Simulation summary

Task: estimate the rev-vdW-DF2 result for Fe1 Nb1 Te4 (Pm) (+1.5% equibiaxial strain in (001)).
Answer: volume 24.9 Å³/atom

Q: What does r2SCAN+rVV10 give for 2H-PbI2 (P-3m1) (+3% biaxial strain in the (0001) plane)?
A: The minimum optical phonon frequency ω_min at the Γ point (imaginary modes negative) is 53.30 1/cm.

Task: estimate the mBJ result for Cr1 Na1 Se2 (C2/m) (at 1 gigapascals) (remark: not the ground state).
Answer: net magnetization 0.00 μ_B/atom
As measured, Cr1 Na1 Se2 (R-3m) at ambient pressure has a saturation moment per atom of 0.75 μB (single crystal, in a saturating field, 2 K, SQUID magnetometry).

Q: What does SevenNet-l3i5 (machine-learned potential) give for As3 Mn4 Na4 P1 (P4mm) (remark: doubtful: it relaxed to a cell whose proportions differ from the given one's by over 8%; without LO-TO splitting)?
A: The highest phonon wavenumber at q = 0 (without LO–TO splitting) is 330 1/cm.

Task: estimate the HSE06@PBE result for K4AgAuBiSb (Cm).
Answer: calculated Eg 1.54 eV

Task: estimate the PBE+D3(BJ) result for Bi1 Sc1 Se2 Te1 (R3m).
Answer: orientationally averaged effective hole mass (harmonic average) 0.417 mₑ, Voigt–Reuss–Hill shear modulus 24.50 GPa, isotropic Young's modulus in the Voigt–Reuss–Hill (VRH) scheme 60.66 GPa, elastic constant C11 82.23 GPa and elastic constant C12 22.53 GPa

Task: estimate the DFT (PBE) result for Ba2RuMnBi4 (I-4m2) (remark: doubtful).
Answer: ΔEf -0.16 eV atom⁻¹

Task: estimate the DFT (PBEsol) result for K1 La1 O6 Zr2 (I-42m).
Answer: lattice parameter a 5.711 Å, lattice constant c 8.391 Å, mass density 5.540 g/cm³ and mean NN distance 2.193 Å

Q: What does DFT (PBE) give for ordered Hg0.5Zn0.5Se (P3m1)?
A: The volume is 27.0 Å³/atom.

Task: estimate the PET-OMAD-S (machine-learned potential) result for cadmoselite (cadmium(II) selenide) (-1.6% equibiaxial strain in (11-20)).
Answer: minimum optical phonon frequency ω_min at the Γ point (imaginary modes negative) 30.31 1/cm

Q: What does DFT-LDA give for a freestanding sheet of Hf1 Ta1 Te4 (both in-plane lattice constants changed by +3%)?
A: The DOS near EF (about ±0.2 eV) is 0.541 states/eV per atom.

Q: What does PET-OMat-S (machine-learned potential) give for Fe1 Mn1 Ni1 Pt1 (Pmmm)?
A: The volume is 11.9 Å³/atom.